Computed values

With DD-r2SCANH, we obtain for LiO₂Sc [No. 141] a computed electronic band gap of 6.95 eV.
With HSE06 hybrid DFT, we obtain for BiLiO₂ [No. 129] a computed electronic band gap of 1.67 eV.
With r2SCAN meta-GGA, we obtain for Na2Pd2Ag [Immm] a computed electronic band gap of 0.00 eV.
With HSE06 hybrid DFT, we obtain for Hf₂N₂Te [No. 71] a computed electronic band gap of 1.57 eV.
Calculations on CoGa₂GeLa [No. 107] with r2SCAN meta-GGA yield a computed electronic band gap of 0.00 eV.
Calculations on CeSiTi₂ [No. 63] with r2SCAN meta-GGA yield a computed electronic band gap of 0.00 eV.
Calculations on monoclinic CLi₂O₃ with rev-vdW-DF2 yield a computed electronic band gap of 5.06 eV. As measured, it has an optical gap of 7.5 eV (roughly, between 7.1 and 7.6 eV by the onset's assumed shape, at 295 K, by reflection electron energy loss spectroscopy).
With r2SCAN+rVV10, we obtain for Bi₃La₂Th [No. 71] a computed electronic band gap of 0.00 eV.
Calculations on α-AlH₃ with r2SCAN meta-GGA yield a computed electronic band gap of 3.05 eV. Experiment gives it an optical gap of 3.72 eV (powder, UV-vis diffuse reflectance absorption edge).
With r2SCAN meta-GGA, we obtain for wurtzite InP a computed electronic band gap of 1.10 eV. Experiment gives InP (P63mc) a band gap of 1.42 eV (nanostructure, 300 K, photoluminescence).
Calculations on C11b Al₂Fe with r2SCAN meta-GGA yield a computed electronic band gap of 0.00 eV.
Calculations on marcasite-type NiSe₂ with r2SCAN+rVV10 yield a computed electronic band gap of 0.15 eV.
With HSE06 hybrid DFT, we obtain for Mg4TeSe2S [P-4m2] a computed electronic band gap of 2.86 eV.
With r2SCAN meta-GGA, we obtain for CaF₃OY [No. 160] a computed electronic band gap of 6.27 eV.
Calculations on As₂Ba₂HgRu₂ [No. 38] with HSE06 hybrid DFT yield a computed electronic band gap of 0.00 eV.
With DFT-LDA, we obtain for Hf₁₂Mo₄Sn₁₅Ti₉ [No. 193] a computed electronic band gap of 0.00 eV.
Calculations on CaH₄N₂ [No. 122] with HSE06 hybrid DFT yield a computed electronic band gap of 4.00 eV.
Calculations on Rb2MgSiTe4 [I-42m] with HSE06 hybrid DFT yield a computed electronic band gap of 2.24 eV.
Calculations on O₂Pt [No. 186] with HSE06 hybrid DFT yield a computed electronic band gap of 3.09 eV. Experimentally, O2Pt (P-3m1) has a band gap of 1.8 eV (nanostructure, quoted from Jin et al.).
Calculations on KRhS2 [R-3m] with HSE06 hybrid DFT yield a computed electronic band gap of 2.24 eV.
Calculations on BeGa2Se4 [I-4] with r2SCAN meta-GGA yield a computed electronic band gap of 2.34 eV.
Calculations on Ba2In2O5 [Ima2] with DD-r2SCANH with spin-orbit coupling yield a computed electronic band gap of 3.09 eV. When it is measured, the optical gap is 2.94 eV (at an unstated temperature, by diffuse reflectance spectroscopy, on a polycrystal).
Calculations on Cs₂O₃Zn₂ [No. 12] with HSE06 hybrid DFT yield a computed electronic band gap of 3.33 eV.
Calculations on CrO₅Ti [No. 15] with HSE06 hybrid DFT yield a computed electronic band gap of 2.85 eV.
Calculations on beta-GaHO₂ with HSE06 hybrid DFT yield a computed electronic band gap of 5.17 eV. When GaHO2 (Pnma) is measured, the band gap is 5.27 eV (film).
With r2SCAN+rVV10, we obtain for spinel CdSc₂Se₄ a computed electronic band gap of 0.86 eV.
Calculations on AlOCl [Pmmn] with GW (G0W0 from r2SCAN) yield a computed electronic band gap of 9.17 eV.
Calculations on LaPbSbTh [No. 160] with r2SCAN meta-GGA yield a computed electronic band gap of 0.00 eV.
Calculations on Cd₂KP₃Zn₂ [No. 166] with r2SCAN meta-GGA yield a computed electronic band gap of 0.79 eV.
Calculations on Mo₃Na₁₆O₃₂W₅ [No. 215] with r2SCAN meta-GGA yield a computed electronic band gap of 4.97 eV.
Calculations on CCsNaO₃ [No. 20] with HSE06 hybrid DFT yield a computed electronic band gap of 5.38 eV.
With HSE06 hybrid DFT, we obtain for KLuO₄Sn [No. 26] a computed electronic band gap of 4.17 eV.